Formula; Symmetry; Case; Method; Result; expt.
SrSi2; P4332; -; r2SCAN; E_f -0.43 eV/atom; SrSi2 (I41/amd): formation enthalpy -120.9 kJ/mol, or -0.4177 eV/atom (298 K, Knudsen effusion mass spectrometry and weight loss)
(101̄0) YLiSi surface; P6̄2m, No. 189; 6.0 Å slab; optB88-vdW; calculated E_g^dir 0.303 eV; -
InGaAlAs₃; Cm, No. 8; neutral In_Ga, cell size N_atoms = 36; PBEsol0; "calculated largest spacing between adjacent energy levels near the Fermi level 1.954 eV; calculated energy of the lowest unoccupied state relative to the highest occupied state 1.954 eV"; -
ZrTiSiGe; P21/m; (010) surface, 5.6 Å film; PBE; electron work function 3.95 eV; -
arsenic selenide; P2₁/c, No. 14; -; SevenNet-0+D3(BJ) (machine-learned potential); E_f -0.13 eV/atom; formation enthalpy -0.1785 eV/atom (powder, 298.15 K, fluorine combustion calorimetry)
(001) diamond-cubic germanium surface; -; 5.8-Å-thick slab passivated with hydrogen; r2SCAN; VBM depth below vacuum 5.27 eV; -
(110) zinc-blende aluminum arsenide surface; -; 4.1 Å slab; HSEsol; calculated E_gap 2.63 eV; bulk AlAs (zinc blende, F-43m): band gap 2.1 eV (photoresponse of surface barrier contact)
ordoñezite (zinc antimonate); -; neutral Vac_Zn, 36-atom simulation cell, with respect to the elemental phases; PBEsol; E_f 6.78 eV; -